| compound | symmetry | system | measured | method | remark | calculated band gap [eV] |
|---|---|---|---|---|---|---|
| C12H6Se6 | C2/c | at 4 GPa | - | HSE06+D3(BJ) | doubtful: the cell isn't fully relaxed | 1.29 |
| SrTiO3 (strontium titanate) | #38 | cell parameters taken from BaTiO3 | SrTiO3 (perovskite): band gap 3.2 eV (n-type anode, band-gap light photon energy) | DD-r²SCANH | - | 4.17 |
| UCr4C4 | I4/m | - | - | LDA+SOC | - | 0.00 |
| Ti3VMo4Pd4 | #107 | - | - | HSE | - | 0.00 |
| LaHfSbO6 | P312 | +0.5% biaxial strain in the (11-20) plane | - | GGA-PBEsol | - | 3.33 |
| Ga2AlP3 | #8 | biaxially strained by +2% in the (010) plane | - | WC | - | 1.19 |
| ordered PbSe0.5Te0.5 | #123 | - | PbSe0.5Te0.5 (alloy, Fm-3m): band gap 0.3 eV (300 K, optical gap) | LDA | - | 0.16 |
| SrFeBi2O6 | #146 | parallel (FM) spin order | - | GGA-PBEsol | - | 0.00 |
| Ba2TlPCl2 | #187 | biaxially strained by +4.5% in the (0001) plane | - | GW (G0W0 from PBE) | - | 1.17 |
| Ca4HgPb2 | R-3m | - | - | r²SCAN | doubtful: the gap is so narrow that the bands may be crossed or inverted | 0.04 |
| Mg2Cd2HgTe5 | Cm | +2% biaxial strain in the (001) plane, other dimensions held | - | HSE | - | 1.59 |
| FeCo3Ni | #11 | - | - | HSE | - | 0.00 |
| MgCu2SiSe4 | Pmn21 | +4.5% biaxial strain in the (010) plane | - | LMBJ | - | 1.29 |
| Ti3Mo5 | Im-3m | on the lattice of V3Mo5 | - | TM | - | 0.00 |
| ordered GeS0.5Se0.5 | #123 | - | GeS0.5Se0.5 (alloy, Pnma): band gap 1.38 eV (polarised absorption and photoreflectance) | LDA | - | 0.00 |
| Ti2ZnGa | #123 | biaxially strained by +3.6% in the (001) plane | - | HSE | - | 0.00 |